Computed values

| Formula | Space group | Theory | Volume [Å³/atom] | measured |
|---|---|---|---|---|
| orthorhombic ordered Ta<sub>0.5</sub>Nb<sub>0.5</sub>N | Amm2 | PBE | 10.9 | - |
| orthorhombic Ta<sub>2</sub>VC<sub>3</sub> | Immm | PET-MAD-S 1.6 (machine-learned potential) | 10.4 | - |
| orthorhombic ZrSnHf<sub>2</sub>Si<sub>4</sub>O<sub>16</sub> | Immm | SevenNet-l3i5 (machine-learned potential) | 10.4 | - |
| rhombohedral Zr<sub>3</sub>Te<sub>2</sub>S | R32 | LDA | 21.1 | - |
| aluminum antimonide (AlSb) | - | PET-MAD-S 1.6 (machine-learned potential) | 29.6 | volume 28.86 Å³/atom (diffraction) |
| triclinic Al<sub>4</sub>Co | P-1 | MACE-MPA-0 (machine-learned potential) | 14.6 | - |
| monoclinic AgCu<sub>2</sub>Al<sub>3</sub>O<sub>6</sub> | C2/m | MACE-MPA-0 (machine-learned potential) | 10.7 | - |
| orthorhombic ordered PdGe<sub>0.5</sub>Si<sub>0.5</sub> | Pmc2<sub>1</sub> | r²SCAN | 15.5 | - |
| rhombohedral sodium chloride (NaCl) | R-3m | SevenNet-0 (machine-learned potential) | 23.0 | NaCl (Fm-3m): volume 22.19 Å³/atom (diffraction) |
| monoclinic ordered Sn<sub>0.5</sub>Si<sub>0.5</sub>O<sub>2</sub> | Cc | PBE | 21.5 | - |
| trigonal Si<sub>4</sub>Ge<sub>3</sub>C | P3m1 | SevenNet-l3i5 (machine-learned potential) | 18.9 | - |
| orthorhombic K<sub>2</sub>LiP | Cmcm | PET-OMat-S (machine-learned potential) | 29.0 | - |
| tetragonal TiTaNbC<sub>3</sub> | I4mm | PBE | 10.9 | - |
| cubic AgSe<sub>3</sub> | Im-3m | PBEsol | 20.4 | - |
| cubic ordered Sn<sub>0.625</sub>Si<sub>0.375</sub> | P-43m | PBEsol | 28.8 | - |
| hexagonal PtAu | P-6m2 | r²SCAN | 16.4 | - |
| kawazulite (Bi<sub>2</sub>SeTe<sub>2</sub>) | - | r2SCAN+D3(BJ) | 32.9 | - |
| orthorhombic ruthenium diboride (RuB<sub>2</sub>) | Pmmn | PBEsol | 8.8 | volume 8.97 Å³/atom (diffraction) |
| tetragonal ordered CdS<sub>0.5</sub>Se<sub>0.5</sub> | P4/nmm | PET-OMat-S (machine-learned potential) | 22.3 | - |
| monoclinic ordered Hf<sub>0.5</sub>Zr<sub>0.5</sub>Se<sub>2</sub> | C2/m | LDA | 23.6 | - |
| MgSnO3 | C2/m | PBEsol | 12.3 | - |
| tetragonal RbAlHf<sub>2</sub>O<sub>6</sub> | P4/mmm | SevenNet-l3i5+D3(BJ) (machine-learned potential) | 14.4 | - |
| cubic ordered GaSb<sub>0.25</sub>P<sub>0.75</sub> | P-43m | optB88-vdW | 23.4 | - |
| cubic TaTi<sub>3</sub> | Fm-3m | PBE | 17.4 | - |